formula, symmetry, system, theory, result, experimental value
C7 Ge1 Si7 Sn1, "P3m1, trigonal", -0.5% uniaxial deformation along [0001], GGA-PBE, "near-Fermi-level density of states (DOS, window half-width ≈ 0.4 eV) 0.134 states/eV per atom", -
ScIn2AlO6, Cm, +2% biaxial strain in the (010) plane, HSE03, computed E_g^dir 3.862 eV, -
S2 W1, -, "two-dimensional (2D) nanosheet, ε_biax = -0.75% in plane", r²SCAN, strain energy per atom 2.218 meV/atom; average in-plane stress (tensile positive) -1.490 N/m, -
CuPb4Se4S4, R3m, -, PET-MAD-S 1.6 (machine-learned potential), isotropic shear modulus μ (Hill approximation) 14.95 GPa; modulus of elasticity (Hill average) 40.01 GPa; elastic stiffness coefficient c11 63.36 GPa; elastic stiffness coefficient c12 30.45 GPa; elastic stiffness coefficient c13 28.31 GPa; elastic stiffness coefficient c33 69.71 GPa, -
NiAs-type PtSn, -, -, PET-MAD-S 1.6 (machine-learned potential), ΔE_f -0.61 eV per atom, "formation enthalpy = -117 kJ/mol (give or take 0.022, at 298 K, by direct calorimetry)"
Al2 As1 P1, "Pmn21, orthorhombic", -, GGA-PBEsol, cell volume per atom 21.6 Å^3/atom, -
KCaHfNbO6, F-43m, -, PBE0@PBE, computed E_g^dir 5.101 eV, -
CoRh2O4, Fd-3m, -2% biaxial strain in the (001) plane, r²SCAN, net spin moment 0.00 Bohr magnetons per atom, -